How well do first-principles methods describe TlCdBr3 (Pnma)?

Volume. Measurements give 29.86 Å³/atom (diffraction). Calculations give 30.6 Å³/atom with r2SCAN meta-GGA, 31.69 Å³/atom with HSE06 hybrid DFT, 29.44 Å³/atom with r²SCAN+rVV10, 32.37 Å³/atom with GGA-PBE, 29.09 Å³/atom with PET-OMAD-S (machine-learned potential), 29.33 Å³/atom with HSEsol and 29.1 Å³/atom with GGA-PBEsol.